crystal  symmetry  system  functional  remark  computed E_gap [eV]  expt.
titanium dioxide(B)  C2/m, No. 12  -  BLYP  -  2.81  band gap = 3.0 eV (TiO2 (B), n-type)
(010)-oriented orthorhombic ordered Ge₀.₅Si₀.₅O₂ surface  Cmmm, No. 65  film 6.1 angstroms in thickness  HSE06@PBE  -  4.40  -
monoclinic SnZrS₄  P2/m, No. 10  two-dimensional (2D) nanosheet, 2 layers thick  DFT (LDA)  doubtful: the gap is so narrow that the bands may be crossed or inverted  0.06  -
(112̄0)-oriented rhombohedral ordered CdS₀.₈Se₀.₂ surface  R3m, No. 160  film 6.3 angstroms in thickness  DFT-PBE  -  1.68  -
Al5PAs4  Imm2  (100) surface, 6.0 Å film  DFT-r2SCAN  -  0.51  -
(0001)-oriented rhombohedral bismuth surface  -  film 7.7 angstroms in thickness  DFT-PBE  -  0.00  bulk Bi (R-3m): smallest direct gap = 0.01 eV (semimetal, gap at L point, approximate)
6H-ZnS  P63mc  -  HSE06@PBE  -  3.35  band gap = 3.84 eV (6H)
hexagonal indium monotelluride (InTe)  P6₃/mmc, No. 194  two-dimensional (2D) nanosheet, 1 ML  HSE06@PBE  -  2.21  InTe (P63/mmc): band gap = 1.8 eV (film, 2 layers, scanning tunnelling spectroscopy)
(110)-oriented orthorhombic SnTiS₄ surface  Imma, No. 74  film 10.0 angstroms in thickness  DFT-PBE  -  0.86  -
nickeline (NiAs)  P63/mmc  (11-20) surface, 7.2 Å film  DFT-PBEsol  -  0.00  bulk NiAs (niccolite, P63/mmc): band gap = 0 eV (metallic, no gap)
(100)-oriented orthorhombic ordered Ta₀.₅Nb₀.₅P surface  Imm2, No. 44  film 9.9 angstroms in thickness  DFT-HSE06  -  0.00  -
Al2TeSe  P-6m2  -  GW (G₀W₀@PBE)  -  1.57  -
TaNO  C2/m  -  DFT-PBE  -  2.22  optical gap = 2.15 eV (roughly, at an unstated temperature)
rhombohedral Bi₈PdPt₃  R3̄, No. 148  -  DFT-PBEsol  -  0.00  -
α-cesium fluorosulfite  -  -  DFT-HSE06  -  6.23  -
(110)-oriented zinc-blende ZnSe surface  -  film 11.9 angstroms in thickness  DFT-PBEsol  -  1.71  bulk ZnSe (zincblende, F-43m): band gap = 2.71 eV (300 K)
trigonal Ga₉In₃TeSe₂S₉  P31m, No. 157  -  r2SCANh+D4  -  2.02  -
BiSbO₂Br₂  -  two-dimensional (2D) nanosheet  rSCAN  -  2.10  -
ilmenite magnesium metastannate  -  -  GLLB-SC  -  5.31  MgSnO3 (phase not stated): optical gap = 3.38 eV (film, direct allowed, spray-deposited from 1:1 Mg:Sn solution, annealed at 500 C, Tauc plot)
Sc2GaN3  P-3m1  (10-10) surface, 10.9 Å film  DFT-PBE  -  1.06  -
(110)-oriented β-silicon carbide surface  -  H-terminated 7.7 Å slab  DFT-PBEsol  -  1.93  bulk SiC (3C, F-43m): band gap = 2.2 eV (298 K)
Ga3AsN2  I-4m2  -  DFT-PBE  -  0.00  -
triclinic SnGeSi₁₀  P1, No. 1  -  DFT-r2SCAN  -  0.47  -
(110)-oriented tetragonal NiPdFeMn surface  P4mm, No. 99  film 5.7 angstroms in thickness  PW91  -  0.00  -